Formula & Space group & Case & Functional & Remark & Maximum zone-center phonon frequency (no LO-TO splitting) [cm^-1] & measured \\
\hline
Be$_4$IrGa & F$\bar{4}$3m, no. 216 & - & PBEsol & without LO-TO splitting & 791 & - \\
Na2TeO3 & P321 & - & r2SCAN+D3(BJ) & without LO-TO splitting & 775 & - \\
Ga$_3$PN$_2$ & Cmc2$_1$, no. 36 & constrained to the Ga$_3$AsN$_2$ lattice & r2SCAN & without LO-TO splitting & 587 & - \\
pyrite-type SiO$_2$ & - & - & HSE06 & without LO-TO splitting & 843 & SiO2 (rutile (stishovite), P42/mnm): highest zone-centre phonon 967 cm⁻¹ (Raman scattering) \\